Computed values

## Mg2SSe in P-4m2, +1.6% uniaxial strain along [001], other dimensions held
DFT-PBEsol results
remark: without LO-TO splitting
highest Γ-point phonon frequency: 324 1/cm

## In3GaAl3As7 in R3m
GFN1-xTB (tight binding) results
remark: without LO-TO splitting
highest Γ-point phonon frequency: 349 1/cm

## tetragonal Ba3P2SZn in #123, at 1.5 GPa
PBE+D3(BJ) results
remark: without LO-TO splitting
highest Γ-point phonon frequency: 419 1/cm

## Sn2ZrTiO6 in P4mm
DFT-PBE results
remark: without LO-TO splitting
highest Γ-point phonon frequency: 828 1/cm

## tetragonal ordered Sn0.25Si0.75 in #115, ε_biax = -3% in the (001) plane
GFN1-xTB (tight binding) results
remark: without LO-TO splitting
highest Γ-point phonon frequency: 477 1/cm

## CaC2-type barium peroxide
MACE-MPA-0 (machine-learned potential) results
remark: without LO-TO splitting
highest Γ-point phonon frequency: 921 1/cm
measured: highest zone-centre phonon 843 cm⁻¹ (powder, Raman)

## orthorhombic B2NP in #35, at 4.5 GPa
GFN1-xTB (tight binding) results
remark: without LO-TO splitting
highest Γ-point phonon frequency: 1211 1/cm

## FeCo2Mn2 in I4/mmm
MACE-MPA-0 (machine-learned potential) results
remark: without LO-TO splitting
highest Γ-point phonon frequency: 232 1/cm

## trigonal ordered ZnSe0.5Te0.5 in #156
PBEsol+D3 results
remark: without LO-TO splitting
highest Γ-point phonon frequency: 235 1/cm

## Si5C3 in P-43m
BLYP results
remark: without LO-TO splitting
highest Γ-point phonon frequency: 660 1/cm

## LiInO2 in P4/mmm
rev-vdW-DF2 results
remark: without LO-TO splitting
highest Γ-point phonon frequency: 654 1/cm

## orthorhombic CHf2Mo3N3Si in #44
PET-MAD-S 1.6 (machine-learned potential) results
remark: without LO-TO splitting
highest Γ-point phonon frequency: 671 1/cm